Simulation summary

[DFT-r2SCAN] (100) Ge2Ti2V surface (space group P4/mbm, No. 127), 9.8 Å thick: work function = 4.0 eV
[DFT-PBEsol] RuV, thin (110)-oriented layer, thickness ~8 Å, Mn replacing the outermost Ru atoms (remark: doubtful): work function = 4.6 eV
[vdW-DF3-opt2] CN (space group Pnnm, No. 58): calculated widest gap near the Fermi level = 4.025 eV, calculated gap between filled and empty levels = 4.025 eV
[PET-OMat-S (machine-learned potential)] Ni8Cu (space group I4/mmm) (remark: without LO-TO splitting): highest zone-center phonon = 265 cm⁻¹
[DFT-r2SCAN] HfIrNi2Ge2 (space group P4mm): calculated band gap = 0.0 eV
[HSEsol] scheelite-type LuO4V, gadolinium replacing lutetium, substitution level 1/4: calculated widest gap near the Fermi level = 4.381 eV, calculated gap between filled and empty levels = 4.381 eV, net spin moment of the cell = 7 μB, largest spin moment on one atom = 6.886 μB; vs experimental value: undoped LuO4V (I41/amd): band gap = 3.87 eV (luminescence excitation spectra)
[HISS] (001) Cu4Si2Y3 surface (space group C2/m, No. 12), 7.7 Å thick: work function = 3.5 eV
[BLYP] N6Nb5Zr (space group P-6m2, No. 187), neutral missing niobium atom (site 3 of 3), vs. pure elements, 48 atoms/cell (remark: doubtful: it includes the strain energy of another functional's geometry): formation energy = 1.3 eV
[r2SCAN+rVV10] (11-20) BaLaTe2 surface (space group R-3m, No. 166), 7.0 Å thick: work function = 2.6 eV
[B3LYP] ordered Au2C3Se1.5S1.5 (space group P1, No. 1): calculated band gap = 0.9 eV
[mBEEF] Ag4Al7 (space group P1, No. 1): density of states within about 0.4 eV of the Fermi level = 0.297 states/eV per atom
[PET-OMat-S (machine-learned potential)] Al2Cu3Te6 (space group R3, No. 146): elastic constant C44 = 8.54 GPa, highest zone-centre vibration of the computed cell = 299.8 cm⁻¹, Poisson's ratio (Hill average) = 0.355, longitudinal speed of sound in a polycrystal = 2.922 km/s, transverse speed of sound in a polycrystal = 1.384 km/s, elastic Debye temperature = 151.9 K
[BLYP] Fe5PtPdNi3 (space group Amm2), (010) surface, 5.4 Å film: density of states within about 0.2 eV of the Fermi level = 0.937 states/eV per atom, largest spin moment on one atom = 3.056 μB
[DFT-PBEsol] Mg2RhZr (space group F-43m, No. 216), indium replacing magnesium (next to 4 Mg and 4 Zr), substitution level 1/16: density of states within about 0.4 eV of the Fermi level = 0.791 states/eV per atom
[optB88-vdW] LaYO3 (space group P-6m2), neutral La vacancy, 30-atom cell: net spin moment of the cell = 2.999 μB, largest spin moment on one atom = 0.192 μB
[DFT (LDA)] Mg2Ga2S2Se3 (space group P-3m1), sheet, 2 layers: electron effective mass = 0.12 electron masses
[N12-SX] Cs2MnBr6, (111) film, about 12 Å thick (on the ordered crystal's own axes), with Tl for the outermost Cs: electron affinity = 5.2 eV
[DFT-PBEsol] (001) AgPt4 surface (space group C2/m, No. 12), 6.0 Å thick: work function = 6.0 eV
[DFT-r2SCAN] PtSe4Te, lithium replacing platinum in a sheet, 25% Li substitution: height between the outermost atoms = 3.385 Å, mean distance from the doped site to its 6 nearest neighbours = 2.760 Å, change in area per atom = -1.154 %
[DFT-r2SCAN] ordered Sn1.5Ge2.5C (space group Imm2, No. 44), phosphorus replacing germanium (next to 2 Ge and 2 Sn), substitution level 1/25: lattice constant a = 3.847 Å, lattice constant b = 3.916 Å, lattice constant c = 28.04 Å, mean distance from the doped site to its 4 nearest neighbours = 2.463 Å, change in volume per atom = -0.299 %
[DFT-r2SCAN] ZrIrNiAl (space group F-43m), (110) surface, 8.8 Å film: surface energy = 1.7 J/m²
[DFT-r2SCAN] B2Co9Ge4 (space group I-42m, No. 121), neutral native boron interstitial, cell size N_atoms = 30: largest shift of a host atom = 1.096 Å
[vdW-DF3-opt2] In3SSe2 (space group P3m1, No. 156), neutral missing selenium atom (site 1 of 4), vs. pure elements, 48 atoms/cell (remark: doubtful: it includes the strain energy of another functional's geometry): formation energy = 2.2 eV
[DFT-HSE06] Ag4CaPd2 (space group I4/mmm, No. 139), neutral missing palladium atom, cell size N_atoms = 28: density of states within about 0.4 eV of the Fermi level = 0.261 states/eV per atom